First-principles data

| Crystal | Symmetry | Case | Functional | Remark | Result | experiment |
|---|---|---|---|---|---|---|
| BaAl2ZrO6 | R32, no. 155 | - | WC | doubtful: it includes the strain energy of another functional's geometry | ΔEf -3.1 eV/atom | - |
| Ag2SiS3 | P21/c | +3% biaxial strain in the (001) plane | DFT-PBEsol | - | hole effective mass mh* harmonically averaged over directions 2.859 m₀; energy relative to the unstrained structure 6.519 meV/atom; avg. in-plane stress (+ = tension) 1.726 GPa | - |
| ordered Ti0.8Zr0.2Se2 | P-3m1, no. 164 | - | r2SCAN+D3(BJ) | - | atomic volume 22 Å³ per atom | - |
| SrCrFeP2 | I-4m2 | - | PET-OMat-S (machine-learned potential) | - | VRH shear modulus G 39.75 GPa; modulus of elasticity (Hill average) 100.6 GPa; elastic stiffness coefficient c11 133.4 GPa; elastic stiffness coefficient c12 51.82 GPa; elastic stiffness coefficient c13 51.50 GPa; elastic stiffness coefficient c33 84.59 GPa | - |
| CrPt3 | P6_3/mmc, no. 194 | spin spiral with a rotation angle of 90° | AM05 | - | net spin moment 0.0 μB/atom | CrPt3 (Pm-3m): net moment 0.63 μB/atom (from the magnetisation, on an annealed alloy) |
| WNi3 | P6_3/mmc, no. 194 | (11-20) plane strained biaxially by +3.6% | DFT (LDA) | - | spectral reflectance at 589 nm 66.44 %; refractive index n (λ = 589 nm) 4.579; extinction coefficient k at 589 nm 4.843; refractive index n (λ = 193 nm) 1.035; extinction coefficient k at 193 nm 2.059 | - |
| Fe3Cu | Cmcm, no. 63 | - | DFT-PBEsol | - | ΘD (elastic) 356.7 K | - |
| Ti2TaAlIr4Pt8 | Fmm2, no. 42 | - | DFT-r2SCAN | - | theoretical band gap 0.0 eV | - |
| Ti2MnFeNi2Al2 | P-4m2, no. 115 | - | MACE-MPA-0 (machine-learned potential) | - | ΔEf -0.5 eV/atom | - |
| Mn4Pd8MgZnBi2 | C2/m | - | DFT-PBEsol | - | mass per unit volume 10.34 g/cc; mean distance to the closest neighbouring atom 2.627 Å; lattice parameter a 15.18 Å; unit-cell edge length b 4.398 Å; c lattice constant 7.692 Å; conventional unit-cell parameter β 98.98 deg | - |
| B7N4P3 | I-4m2 | +3% uniaxial strain along [100], other dimensions held | DFT-HSE06 | - | theoretical lowest direct bandgap 1.430 eV; energy relative to the unstrained structure 12.35 meV/atom; σ (uniaxial, tension positive) 16.25 GPa | - |
| HfSi2O6 | C222 | - | DFT-r2SCAN | - | longest O bond length in the first coordination shell 1.617 Å | - |
| C2H9N4O4P | Cc | at 1 GPa | r2SCAN+D4 | - | atomic volume 8 Å³ per atom | C2H9N4O4P (Cc) at ambient pressure: volume 9.31 Å³/atom (293 K, diffraction) |
| MgZnTiO4 | Cm, no. 8 | - | DFT-r2SCAN | - | average distance from the Ti site to its 6 nearest neighbors 1.989 Å | - |
| Pb5ZnS2Te4 | Cm, no. 8 | - | DFT (LDA) | doubtful: it includes the strain energy of another functional's geometry | ΔEf -0.3 eV/atom | - |
| TaTiNbW4Cr | Cm, no. 8 | - | DFT (LDA) | - | DOS within ~0.4 eV of EF 0.872 states/eV per atom | - |